DFT results

compound, space group, lab value, functional, bulk modulus [GPa]
V3C, "Cmcm, No. 63", -, PET-MAD-S 1.6 (machine-learned potential), 218
Ag2CdSiS3Te, "Cm, No. 8", -, PET-OMat-S (machine-learned potential), 46
Ta2Nb2Cr3, P3m1, -, PET-OMat-S (machine-learned potential), 215
La3Cu4Al3In, "R3m, No. 160", -, PET-OMat-S (machine-learned potential), 71
Li2AlGaSeTe3, P1, -, r2SCAN, 32
Ca6NiSb2, "P-62m, No. 189", -, PBEsol, 39
zinc-blende InP, F-43m, bulk modulus = 71 GPa (from measured elastic constants), PBEsol, 66
In2Al5GaTe2Se2S4, "Cm, No. 8", -, PET-OMAD-S+D3(BJ) (machine-learned potential), 37
Fe5Co3PtNi, "P4mm, No. 99", -, PET-OMat-S (machine-learned potential), 177
Pd2As3N, P21, -, PET-MAD-S 1.6 (machine-learned potential), 116
Cd5SSe4, "I-4, No. 82", -, PET-OMAD-S (machine-learned potential), 53
Pt3Pd7, "C2/m, No. 12", -, PBEsol, 231